compound & symmetry & case & method & remark & result & experiment \\
\hline
CdHg$_{3}$STe$_{3}$ & Amm2 & Sb dopant on a S site, 1 out of 4 & DFT (LDA) & - & calculated E$_{gap}$ (HOMO-LUMO) 0.000 eV & - \\
B$_{2}$V$_{3}$(100) & P4/mbm & d$_{slab}$ = 11.4 Å & DFT-PBEsol & - & N(E) within ~0.2 eV of E$_{F}$ 0.623 states/eV per atom & - \\
LuPo$_{2}$Tl(11$\bar{2}$0) & R$\bar{3}$m & d$_{slab}$ = 8.8 Å & HSE12s & - & CBM depth below vacuum 3.3 eV & - \\
Ag$_{2}$CuMg(100) & I4/mmm & d$_{slab}$ = 8.0 Å & TM & doubtful: it includes the strain energy of another functional's geometry & γ$_{surf}$ 1.4 J m⁻² & - \\
ZnTe (zinc telluride) & R$\bar{3}$m & atomically thin sheet, 3L & r²SCAN+D3(BJ) & - & harmonic average of the effective mass of holes over crystal directions 0.241 m0 & - \\
Al$_{2}$LaPd$_{5}$(100) & I4/mmm & d$_{slab}$ = 6.2 Å & DFT-r2SCAN & doubtful & N(E) within ~0.2 eV of E$_{F}$ 0.330 states/eV per atom & - \\
A15 IrNb$_{3}$ & - & Sc dopant on a Nb site, 1 out of 24 & DFT-PBEsol & - & unit-cell edge length a 5.117 Å; mean distance between the dopant and its 14 nearest neighbours 2.986 Å; relative variation of the volume per atom 0.280 % & - \\
Al$_{3}$Nb$_{2}$Ru$_{6}$Ti & C2/m & - & DFT-r2SCAN & - & N(E) within ~0.4 eV of E$_{F}$ 0.462 states/eV per atom & - \\
Rh$_{8}$V & I4/mmm & - & r²SCAN+SOC & - & V/N 14 Å³ per atom & - \\
NiSi & - & (001) film, about 11 Å thick, with Ir for the outermost Ni & DFT-r2SCAN & - & N(E) within ~0.2 eV of E$_{F}$ 0.336 states/eV per atom & - \\
Ag$_{3}$Mg$_{2}$Sc$_{2}$(10$\bar{1}$1) & R$\bar{3}$m & d$_{slab}$ = 8.1 Å & rMS-RPBEl & - & calculated electronic band gap 0.0 eV & - \\
C$_{2}$Mn$_{3}$Zn & P6$_{3}$/mmc & Cr dopant on a Mn site (3-fold site), 1 out of 24 & r²SCAN+rVV10 & doubtful: it includes the strain energy of another functional's geometry & substitution energy E$_{sub}$ 0.1 eV & - \\
Zn2Sn2GeO8 & C2/m & (100) surface, 5.2 Å film & DFT-r2SCAN & - & CBM depth below vacuum 4.7 eV & - \\
Au$_{4}$Mn$_{3}$(110) & I4/mmm & d$_{slab}$ = 4.7 Å & GAM & not the ground state & N(E) within ~0.2 eV of E$_{F}$ 0.549 states/eV per atom; spin polarization ratio near the Fermi energy -42.65 %; highest spin moment of any atom 4.245 Bohr magnetons & - \\
Ca2CrNbO6 & P21/c & neutral Nb vacancy, 40-atom cell & DFT-r2SCAN & not the ground state & total spin moment per cell 7 Bohr magnetons; highest spin moment of any atom 1.708 Bohr magnetons & - \\
MgS$_{3}$Zn$_{2}$(100) & Cmc2$_{1}$ & d$_{slab}$ = 5.8 Å & GW (G0W0@PBE) & - & calculated minimum direct band gap 5.260 eV & - \\
Nb$_{4}$Ti$_{4}$Zn & I4/mmm & neutral antisite Zn on the Nb sublattice, 27 atoms/cell & DFT-HSE06 & - & N(E) within ~0.4 eV of E$_{F}$ 0.887 states/eV per atom & - \\
Y3Cu2Al & P4/mmm & (110) surface, 7.3 Å film & DFT-r2SCAN & - & work function Φ 3.4 eV & - \\
BiSbSc$_{2}$Te$_{6}$ & Pm & - & r²SCAN+D3(BJ) & - & average interlayer spacing 10.23 Å & - \\
AuInNiSn & P3m1 & neutral vacancy on the Ni sublattice (next to 2 Au and 6 Sn), 36-atom cell, μ$_{i}$ = μ$_{i}$(pure element) & DFT-r2SCAN & - & E$_{form}$ 0.9 eV & - \\
Ti6Sn2O & P-3m1 & (0001) surface, 4.7 Å film & DFT-r2SCAN & - & work function Φ 4.4 eV & - \\
MnV$_{4}$W$_{3}$(110) & P4/mmm & d$_{slab}$ = 10.6 Å & DFT (LDA) & - & work function Φ 4.6 eV & - \\
Ag$_{3}$Au$_{2}$Zn$_{6}$(100) & C2/m & d$_{slab}$ = 6.2 Å & GAM & doubtful & work function Φ 4.1 eV & - \\
Bi$_{2}$CsRbS$_{4}$(100) & C2 & d$_{slab}$ = 11.8 Å & mBEEF & - & calculated electronic band gap 2.2 eV & - \\
Ca5Mg & P4/mmm & (110) surface, 8.4 Å film & rMS-RPBEl & - & work function Φ 2.7 eV & - \\
In$_{3}$NiPd(11$\bar{2}$0) & P$\bar{3}$m1 & d$_{slab}$ = 8.9 Å & r²SCAN+rVV10 & - & N(E) within ~0.2 eV of E$_{F}$ 0.410 states/eV per atom & - \\
Hf3Zr5N8 & P-1 & O substituting for N (site 2 of 4), 1 in 16 & N12 & - & N(E) within ~0.4 eV of E$_{F}$ 0.320 states/eV per atom & - \\
BaIrP & P213 & S substituting for P, 1 in 8 & r²SCAN+SOC & doubtful: it includes the strain energy of another functional's geometry & substitution energy E$_{sub}$ 0.0 eV & - \\
Y3Zn2Ga & - & (110) film, about 8 Å thick, with Al for the outermost Ga & DFT (LDA) & - & N(E) within ~0.2 eV of E$_{F}$ 0.802 states/eV per atom & - \\
GaTaO$_{4}$ (gallium orthotantalate) & Pnc2 & neutral vacancy on the Ta sublattice, 24 atoms/cell & DD-r²SCANH & doubtful & calculated largest gap near E$_{F}$ 2.422 eV & undoped GaTaO4 (P2/c): band gap = 4.61 eV (powder, diffuse reflectance) \\
YScIr & Pnma & (001) surface, 8.6 Å film & DFT-HSE06 & - & calculated electronic band gap 0.0 eV & - \\
IrTiV$_{2}$ & F$\bar{4}$3m & Hf dopant on a vanadium site (next to 4 Ti and 4 V), 1 out of 16 & r²SCAN+rVV10 & - & substitution energy E$_{sub}$ 0.9 eV & - \\